Computed values

φ-AgIn2 | r²SCAN | formation energy 0.0 eV per atom
full-Heusler MnCo2Al | HSE (remark: doubtful) | formation energy -0.3 eV per atom [observed: MnCo2Al (alloy, Pm-3m): formation enthalpy = -110.4 kJ/mol (298 K, high-temperature direct synthesis calorimetry)]
Zn7Al (No. 225) | LAK | formation energy 0.0 eV per atom
V7Ge (No. 200) | r²SCAN | formation energy -0.2 eV per atom
Ti4HfRu (No. 123) | GGA-PBEsol | formation energy -0.2 eV per atom
K2HfCl2I4 (C2/m) | HSE | formation energy -1.6 eV per atom
CaNiN (No. 131) | HSE | formation energy -0.6 eV per atom
Ba5Bi2O2 (No. 123) | MS1 | formation energy -1.8 eV per atom